Simulation summary

GGA-PBEsol gives Bi2Li3Tb in P-3m1 an atomic volume of 22 A^3/atom. Measurements on Bi2Li3Tb (P-3m1) find a volume of 22.48 Å³/atom (200 K, diffraction).

vdW-DF2 gives ordered Mg0.5Zn0.5La in P4/mmm a K0 of 37 GPa.

GGA-PBEsol predicts that ordered BeZn0.5Hg0.5S2 in P-42m (+1% biaxial strain in the (001) plane, other dimensions held) has a static dielectric constant of 11.

EAM (force field) gives L21 AlCo2Ta (-2.25% biaxial strain in the (001) plane) a wavenumber of the lowest-lying optical phonon at the Brillouin zone centre (negative if imaginary) of 175.8 1/cm.

GGA-PBEsol predicts that Au2NbW in Pmmm has a calculated E_gap of 0.0 eV.

GGA-PBEsol predicts that Ag4S3TeTi in Cm has a formation energy per atom of -0.4 eV per atom.

r²SCAN predicts that CuO8PtRu2 in Immm (-1.5% biaxial strain in the (100) plane) has a near-Fermi-level density of states (DOS, window half-width ≈ 0.4 eV) of 0.572 states/eV per atom, a strain energy of 4.863 meV/atom and an average in-plane stress (tensile positive) of -5.214 GPa.

r2SCAN+D4 gives Ba4SSe3 in R-3m an orientationally averaged effective hole mass (harmonic average) of 0.564 m0.

PET-OMat-S+D3(BJ) (machine-learned potential) gives Sc2SbAsO6 in R3m (+1.6% biaxial strain in the (10-10) plane) (remark: without LO-TO splitting) a highest Γ-point phonon frequency of 732 1/cm.

SG4 gives Ca3HfSb6Zr2 in Cm a formation energy per atom of -0.7 eV per atom.

LAK gives Ga3IrLa in Fmm2 a near-Fermi-level density of states (DOS, window half-width ≈ 0.4 eV) of 0.515 states/eV per atom.

HSE12 gives Cs2KCuF6 in Fm-3m (remark: without LO-TO splitting) a highest Γ-point phonon frequency of 508 1/cm.